Computed values

According to RPA@r2SCAN, BiSc2AlN4 [Pmmm] has a formation energy of -0.96 eV per atom. According to r2SCAN, KLi2As [R3m] has a density ρ of 2.098 g/cm3, a mean nearest-neighbour distance of 2.697 angstrom, an a of 4.455 angstrom, a unit-cell parameter c of 17.67 angstrom and an average nearest-neighbor distance at the 6-coordinate As site of 2.597 angstrom. At the PBEsol level, IrBaGe [P4/nmm, #129] (biaxially strained by +1.5% in the (001) plane) (remark: without LO-TO splitting) shows a maximum zone-center phonon frequency (no LO-TO splitting) of 228 1/cm. According to rVV10, Li₂H₆PtO₆ [P-3, #147] (biaxially strained by -1.5% in the (0001) plane) (remark: without LO-TO splitting) has a maximum zone-center phonon frequency (no LO-TO splitting) of 3405 1/cm. According to PET-OMAD-S (machine-learned potential), Hg₂Zn₂SSe₂Te [Pmm2, #25] has a formation energy of -0.38 eV per atom. At the LDA level, Cu₂Pd [Fd-3m, #227] shows an average DOS within approximately ±0.2 eV of the Fermi level of 0.344 states/eV per atom. At the r2SCAN+D3(BJ)+SOC level, RuTa₅ [C2/m, #12] shows an average DOS within approximately ±0.2 eV of the Fermi level of 0.677 states/eV per atom. At the HSE06 level, Ga₂NAs [P3m1, #156] (biaxially strained by +0.5% in the (0001) plane) shows an average DOS within approximately ±0.2 eV of the Fermi level of 0.092 states/eV per atom, an E_strain of 0.528 meV atom⁻¹ and a mean in-plane normal stress in the tension-positive convention of 1.035 GPa. At the rev-vdW-DF2 level, MgCd₆S₇ [R3m, #160] shows a CBM effective mass of 0.12 m_0. At the PET-OMAD-S (machine-learned potential) level, wurtzite ZnO [P63mc] (-3% biaxial strain in the (10-10) plane, other dimensions held) (remark: without LO-TO splitting) shows a maximum zone-center phonon frequency (no LO-TO splitting) of 565 1/cm. In the lab, ZnO (P63mc) shows a highest zone-centre phonon of 552 cm⁻¹ (the silent B1 mode, at 10 K, by inelastic neutron scattering, on a single crystal). At the PBEsol level, Ti₂Hf₂O [P4/mmm, #123] (uniaxially strained by +1% along [110]) shows a computed E_gap of 0.00 eV. At the PET-OMat-S (machine-learned potential) level, PdBaAs [P-6m2, #187] (remark: without LO-TO splitting) shows a maximum zone-center phonon frequency (no LO-TO splitting) of 189 1/cm. According to HSE06, chalcopyrite copper gallium telluride (uniaxially strained by +1.5% along [110]) has a mean transverse strain ε_trans of -0.395 %. At the rVV10 level, HfSn2S6 [R-3] shows a bulk modulus B of 35 GPa. At the HSE06 level, AgNi₂Ir [R-3m, #166] shows a computed E_gap of 0.00 eV. At the PBEsol level, Pt2Ni2AgIrAl6 [I4mm] shows a bulk modulus B of 182 GPa. At the r2SCAN level, GaS (gallium(II) sulfide) [Pnnm, #58] (uniaxially strained by +2% along [100]) shows a total (electronic + ionic) dielectric constant of 10.2. In experiments on unstrained GaS (P63/mmc), the static permittivity is 8.63 (average over crystal directions). At the MS2 level, Rh₂Hf₂AsP [P-4m2, #115] (remark: doubtful: it includes the strain energy of another functional's geometry) shows a formation energy of -0.93 eV per atom. According to HSE06, GaPtSr [P6₃/mmc, #194] has a computed E_gap of 0.00 eV. According to r2SCAN, Ga₄HgSb₄Te [R3m, #160] (uniaxially strained by +2% along [11-20]) has an a of 4.381 angstrom, a unit-cell parameter c of 54.06 angstrom, a density ρ of 5.990 g/cm3, a mean nearest-neighbour distance of 2.665 angstrom, a distance from gallium to the closest atom in its first coordination shell of 2.635 angstrom and a maximum first-shell bond length around gallium of 2.692 angstrom. At the r2SCAN level, Ca₃PBr₃ [Pm-3m, #221] (uniaxially strained by -1.5% along [001]) shows an E_strain of 1.946 meV atom⁻¹ and a uniaxial normal stress (compression negative) of -1.483 GPa. According to PBEsol, InNaS₂ [R3m, #160] has a bulk modulus B of 51 GPa. At the LDA level, Sn₂Si₂CGe₃ [Pmm2, #25] shows an average DOS within approximately ±0.2 eV of the Fermi level of 0.116 states/eV per atom, a VRH shear modulus G of 50.07 GPa, an isotropic Young's modulus in the Voigt–Reuss–Hill (VRH) scheme of 125.4 GPa, a Poisson's ratio (Voigt–Reuss–Hill average) of 0.252, a Vickers hardness (empirical model) of 7.561 GPa and a longitudinal sound velocity v_l (polycrystalline) of 5.323 km/s. At the PET-OMAD-S (machine-learned potential) level, In3AlP2As2 [Amm2] (+1.5% uniaxial strain along [001], other dimensions held) shows a lowest optical-branch frequency at the BZ center (negative for an imaginary mode) of 44.52 1/cm. At the PET-OMAD-S (machine-learned potential) level, ZnCuPtHf [F-43m, #216] shows a VRH shear modulus G of 19.58 GPa, an isotropic Young's modulus in the Voigt–Reuss–Hill (VRH) scheme of 56.46 GPa, an elastic modulus C11 of 171.8 GPa, an elastic modulus C12 of 157.4 GPa, an elastic modulus C44 of 37.24 GPa and a Poisson's ratio (Voigt–Reuss–Hill average) of 0.442. At the PBEsol level, AlMg₂Y₃ [P4/mmm, #123] shows an in-plane ρ_0 × λ (⊥ c) of 16.07 10⁻¹⁶ Ω m², a product of resistivity and electron mean free path along the c direction of 19.66 10⁻¹⁶ Ω m², a Poisson's ratio (Voigt–Reuss–Hill average) of 0.263, a longitudinal sound velocity v_l (polycrystalline) of 4.858 km/s, a polycrystalline transverse sound velocity of 2.754 km/s and a Debye characteristic temperature from elastic data of 311.0 K. At the HSE06 level, GaAlNP [P3m1] (at 3 GPa) shows a computed E_gap of 0.00 eV. According to HSE06, Li₂RbSb [Fm-3m, #225] has a formation energy of -0.49 eV per atom. According to r2SCAN, Pd₂La₂GeAs [P-6m2, #187] has an a of 4.369 angstrom, a unit-cell parameter c of 8.291 angstrom, a density ρ of 7.734 g/cm3 and a mean nearest-neighbour distance of 2.766 angstrom. According to HSE06, Ga₂Cu₂CaSr [P-3m1, #164] has a bulk modulus B of 37 GPa. At the MACE-MPA-0 (machine-learned potential) level, Co₂Cu₂Ti [I4/mmm, #139] shows a V/N of 12.4 Å³ per atom. At the HSE06 level, ReLi₃O₄ [I-42m, #121] shows a formation energy of -1.76 eV per atom.